DFT results

Within HSE03+SOC, HfNb3CN2 (Imm2) is found to have a density of states within about 0.2 eV of the Fermi energy of 0.389 states/eV per atom.

Within HSE06 hybrid DFT, CaCuNiGa2 (I-4m2) is found to have a computed band gap of 0.00 eV.

c-Zr3N4 (I-43d) (+1% biaxial strain in the (001) plane) was studied in PET-OMat-S (machine-learned potential), where its strain energy per atom equals 2.447 meV atom⁻¹ and its ⟨σ∥⟩ (tension positive) equals 3.405 GPa.

Within GAM, RbKLi2Te2 (P4mm) (remark: without LO-TO splitting) is found to have an ω_max(Γ) of 293 cm-1.

Within vdW-DF2, BaGeAs2O8 (C2/m) is found to have an E_form of -1.82 eV atom⁻¹.

Within HSE06 hybrid DFT, InGa4N4Sb (Cm) is found to have a computed band gap of 0.00 eV.

Within DFT-LDA, L10 iron platinum (P4/mmm) is found to have a net magnetic moment μ of 1.56 μ_B/atom. In the lab, FePt (P4/mmm) shows a net moment of 1.7 μB/atom.

Within PET-MAD-S 1.6 (machine-learned potential), In2Al5As5P2 (R3m) is found to have an E_form of -0.54 eV atom⁻¹.

monoclinic indium orthotantalate was studied in MACE-MPA-0 (machine-learned potential), where its E_form equals -2.52 eV atom⁻¹.

Within HSE06 hybrid DFT, In2PAs (Pmn21) is found to have a computed band gap of 0.83 eV.

Within DFT (PBEsol), Hf4CN3 (Cmmm) is found to have an average volume per atom of 11.6 Å3/atom.

CrFe2Pd2 (I4/mmm) (at 1.5 GPa) was studied in r2SCAN meta-GGA (remark: doubtful), where its average volume per atom equals 13.6 Å3/atom.

YNi2Zn4 (I4/mmm) was studied in DFT (PBEsol), where its E_form equals -0.30 eV atom⁻¹.

Hf2TiMnAl3 (P6mm) was studied in SCAN (remark: doubtful), where its net magnetic moment μ equals 0.30 μ_B/atom.

Ti4S5O (C2) was studied in DFT-LDA (remark: doubtful: it includes the strain energy of another functional's geometry), where its E_form equals -1.83 eV atom⁻¹.

Hg2CdSTe2 (Cm) was studied in PET-MAD-S 1.6 (machine-learned potential) (remark: without LO-TO splitting), where its ω_max(Γ) equals 253 cm-1.

Ca2In3GaTe8 (Pm) ((010) biaxial strain, ε = +3.6%) was studied in r2SCAN meta-GGA (remark: without LO-TO splitting), where its ω_max(Γ) equals 205 cm-1.

Within HSE06 hybrid DFT, Pb2Ge3SeTe4 (Imm2) is found to have a computed minimum direct band gap of 0.922 eV and a hole conductivity effective mass (directional harmonic mean) of 0.228 m_e.

AlBNSb (Pmm2) was studied in PET-MAD-S 1.6 (machine-learned potential) (remark: without LO-TO splitting), where its ω_max(Γ) equals 849 cm-1.

Co4Al3Si (Im-3m) was studied in DFT (PBEsol), where its density of states within about 0.4 eV of the Fermi energy equals 0.520 states/eV per atom, its spin polarisation of the electronic states near the Fermi level equals 27.47 %, its Voigt–Reuss–Hill shear modulus equals 98.38 GPa, its Young's modulus (Voigt–Reuss–Hill average) equals 254.5 GPa, its highest Gamma-point phonon wavenumber of the calculated cell equals 413.0 cm-1 and its maximum local spin moment equals 0.363 Bohr magnetons.

Ga (Cmcm) (at 6 GPa) was studied in HSE06 hybrid DFT, where its minimum optical phonon frequency ω_min at the Γ point (imaginary modes negative) equals 57.19 cm-1.

Al4GaN3O3 (Pmm2) was studied in r2SCAN meta-GGA, where its highest Gamma-point phonon wavenumber of the calculated cell equals 1025 cm-1 and its mixing enthalpy with respect to Pmm2 Al5N3O3 and Pmm2 Ga5N3O3 equals -40.36 meV atom⁻¹.

Within HSE06 hybrid DFT, K3VSe4 (I-43m) is found to have an E_form of -1.14 eV atom⁻¹.

inverse Heusler Mn2FeGa (F-43m) was studied in HSE12 (remark: doubtful), where its bulk modulus K equals 84 GPa.

CoPtCu10 (C2/m) (under 6 GPa pressure) was studied in DFT-LDA, where its computed band gap equals 0.00 eV.

Within r2SCAN meta-GGA, ScCuAl2 (C2/m) is found to have a density of states within about 0.4 eV of the Fermi energy of 0.481 states/eV per atom and a highest Gamma-point phonon wavenumber of the calculated cell of 376.8 cm-1.

Within HSE06 hybrid DFT, TaNb5AsSb5 (Imm2) is found to have a computed band gap of 0.00 eV.

Within AM05, Sc2SbTe (R-3m) is found to have an E_form of -1.07 eV atom⁻¹.

Within HSE06 hybrid DFT, Al2B5N6P (R3m) ((0001) biaxial strain, ε = +3%) is found to have a computed band gap of 0.88 eV.

Ge2Bi2S5 (R3m) was studied in rVV10, where its bulk modulus K equals 36 GPa.

AuCu2SbS4 (I-42m) (+1% strain applied along the [001] axis) was studied in PET-MAD-S 1.6 (machine-learned potential) (remark: without LO-TO splitting), where its ω_max(Γ) equals 318 cm-1.

Ir2CuAl4 (R-3m) was studied in PET-OMAD-S (machine-learned potential), where its elastic constant C44 equals 34.39 GPa, its Poisson's ratio νH in the Hill approximation equals 0.351, its polycrystalline P-wave velocity equals 4.999 km/s, its polycrystalline transverse sound velocity equals 2.394 km/s and its Debye temperature derived from elastic moduli equals 328.3 K.